Computed values

formula  space group  case  experimental value  functional  remark  result
tetragonal AuV  P4/mmm, No. 123  -  -  PET-OMat-S (machine-learned potential)  -  ΔE$_{f}$ 0.1 eV per atom
LaFeSi  P4/nmm  +3% biaxial strain in the (100) plane  -  optB88-vdW  -  volume per atom 21 Å³/atom
tetragonal HgNiPt$_{4}$  P4/mmm, No. 123  -  -  r2SCAN  -  density of electronic states g(E) within roughly 0.2 eV on either side of the Fermi level 0.597 states/eV per atom; highest spin magnetic moment among all atomic sites 1.073 Bohr magnetons; orbital magnetic moment of the most magnetic element 0.026 Bohr magnetons
rhombohedral BiCsSe$_{2}$  R3m, No. 160  -  -  HSE06  -  calculated lowest direct bandgap 1.976 eV; isotropic shear modulus μ (Hill approximation) 17.78 GPa; Hill-averaged Young's modulus 45.25 GPa; elastic modulus C$_{11}$ 55.90 GPa; elastic modulus C$_{12}$ 20.96 GPa; elastic modulus C$_{13}$ 20.42 GPa
tetragonal AsO$_{8}$VY$_{2}$  I$\bar{4}$, No. 82  -  -  PBEsol  -  volume per atom 12 Å³/atom
orthorhombic ordered Cd$_{0.75}$Hg$_{0.25}$Te  Pmm2, No. 25  -  -  r2SCAN  -  effective mass of electrons 0.06 m_0
trigonal Al$_{6}$AsN$_{2}$P$_{3}$  P3m1, No. 156  -  -  LAK  doubtful: it includes the strain energy of another functional's geometry  ΔE$_{f}$ -0.6 eV per atom
tetragonal CsK$_{2}$MnSe$_{4}$  I$\bar{4}$2m, No. 121  -  -  optB86b-vdW+U+SOC  -  net magnetization 0.3 μB per atom
tetragonal PbSeSnTe  P4/nmm, No. 129  -0.75% (001) biaxial strain  -  LDA  -  power reflection coefficient at 589 nm 65.57 %; refractive index n (λ = 193 nm) 1.280; extinction coefficient at 193 nm 1.730
monoclinic H$_{2}$KO$_{3}$PS  Cm, No. 8  +3% (001) biaxial strain  H2KO3PS (Cm): a = 6.549, b = 6.317, c = 5.894 Å (293 K, X-ray diffraction, on the paper's own axes)  PBEsol  -  unit-cell edge length a 6.684 Å; length of lattice vector b 6.442 Å; unit-cell edge length c 5.851 Å; D$_{calc}$ 2.135 g/cm³; average nearest-neighbour interatomic distance 1.509 Å; out-of-plane strain normal to (001) -1.376 %
orthorhombic ordered GeS$_{0.5}$Se$_{0.5}$  Pmn2$_{1}$, No. 31  +1.6% biaxial strain in (010), no Poisson relaxation  unstrained GeS0.5Se0.5 (alloy, Pnma): band gap = 1.28 eV (optical absorption)  HSE06@PBE  -  calculated E$_{g}$ 1.7 eV
triclinic C$_{14}$H$_{10}$N$_{4}$O$_{4}$  P$\bar{1}$, No. 2  pressurized to 2 GPa  -  HSE06+D3  -  calculated E$_{g}$ 4.2 eV
Rh2CoIn  I4/mmm  -  -  AM05  doubtful: it includes the strain energy of another functional's geometry  ΔE$_{f}$ 0.0 eV per atom
rhombohedral In$_{2}$MnO$_{6}$Sn  R3, No. 146  +1.5% (10$\bar{1}$0) biaxial strain  -  PET-OMat-S (machine-learned potential)  -  volume per atom 13 Å³/atom
V2InGe  P4/mmm  -  -  LDA  doubtful: it includes the strain energy of another functional's geometry  ΔE$_{f}$ 0.0 eV per atom
Ti4Ge3O  Cmmm  -  -  r2SCAN  -  volume per atom 16 Å³/atom
monoclinic C$_{10}$H$_{9}$BrClNO$_{2}$  P2$_{1}$, No. 4  pressurized to 4 GPa  -  HSE06+D3  -  first-shell C bond distance (max.) 1.490 Å; dilatation ΔV/V -15.43 %
CsKTeF6  P312  +2.4% shear strain between [0001] and [11-20]  -  SCAN  -  calculated lowest direct bandgap 4.517 eV
C4H5N3O2  P1  at 4 GPa  C4H5N3O2 (P1) at ambient pressure: volume = 9.69 Å³/atom (105 K, diffraction)  HSE06+D3  -  volume per atom 8 Å³/atom
monoclinic Pd$_{3}$Sb$_{4}$  C2/m, No. 12  pressurized to 7.5 GPa  -  SCAN+rVV10  -  density of electronic states g(E) within roughly 0.2 eV on either side of the Fermi level 0.388 states/eV per atom
monoclinic IrO$_{4}$Ta  P2/c, No. 13  -  -  r2SCAN  -  D$_{calc}$ 10.85 g/cm³; average nearest-neighbour interatomic distance 1.969 Å; unit-cell edge length a 4.483 Å; length of lattice vector b 5.759 Å; unit-cell edge length c 5.182 Å; β angle of the conventional unit cell 90.26 degrees
Ni2In3  P-3m1  -1.2% uniaxial strain along [0001]  unstrained Ni2In3 (P-3m1): volume = 17.65 Å³/atom (diffraction)  r2SCAN  -  volume per atom 18 Å³/atom
Ti3MoAl2  P-3m1  +1.5% uniaxial strain along [0001], other dimensions held  -  EAM (force field)  -  total energy per atom referenced to zero strain 2.194 meV/atom; uniaxial stress (tension positive) 2.621 GPa
orthorhombic AgAuIn$_{4}$  Pmma, No. 51  -  -  HISS  -  density of electronic states g(E) within roughly 0.4 eV on either side of the Fermi level 0.280 states/eV per atom
TaMoAuAl5  Pmm2  -0.5% biaxial strain in the (100) plane  -  r2SCAN  -  first-shell Al bond distance (max.) 3.001 Å; out-of-plane strain normal to (100) 0.469 %
orthorhombic Se$_{2}$Si  Ibam, No. 72  pressurized to 4 GPa  -  HSE06+D3  -  absorption edge at α = 10 μm⁻¹ 3.851 eV; power reflection coefficient at 589 nm 19.32 %; refractive index n (λ = 589 nm) 2.569; extinction coefficient at 589 nm 0.000; refractive index n (λ = 193 nm) 2.953; extinction coefficient at 193 nm 1.634
orthorhombic BNTi$_{2}$  Cmcm, No. 63  +3% strain applied along the [010] axis  -  r2SCAN  -  unit-cell edge length a 3.111 Å; length of lattice vector b 17.64 Å; unit-cell edge length c 2.998 Å; D$_{calc}$ 4.867 g/cm³; average nearest-neighbour interatomic distance 1.981 Å; distance from titanium to the closest atom in its first coordination shell 2.052 Å
K2LiGaF6  Fm-3m  at 7.5 GPa  -  revPBE0  -  calculated E$_{g}$ 10.4 eV
MgTiO3  Cmcm  -  MgTiO3 (R-3): volume = 10.25 Å³/atom (diffraction)  SevenNet-0 (machine-learned potential)  -  volume per atom 10 Å³/atom
tetragonal ordered AlAs$_{0.8}$Sb$_{0.2}$  I$\bar{4}$, No. 82  uniaxial strain ∥ [001]: +2.25%, transverse dimensions constant  -  vdW-DF2  -  calculated E$_{g}$ 0.8 eV
CaLiAs  P-6m2  -  -  LDA  -  isotropic shear modulus μ (Hill approximation) 32.47 GPa; Hill-averaged Young's modulus 79.91 GPa; elastic modulus C$_{11}$ 113.5 GPa; elastic modulus C$_{12}$ 31.87 GPa; elastic modulus C$_{13}$ 14.16 GPa
cubic Al$_{2}$As$_{3}$Ga$_{2}$P  F$\bar{4}$3m, No. 216  -  -  GFN1-xTB (tight binding)  -  isotropic shear modulus μ (Hill approximation) 31.61 GPa; Hill-averaged Young's modulus 81.31 GPa; elastic modulus C$_{11}$ 92.14 GPa; elastic modulus C$_{12}$ 49.05 GPa; elastic modulus C$_{44}$ 40.86 GPa; VRH Poisson's ratio 0.286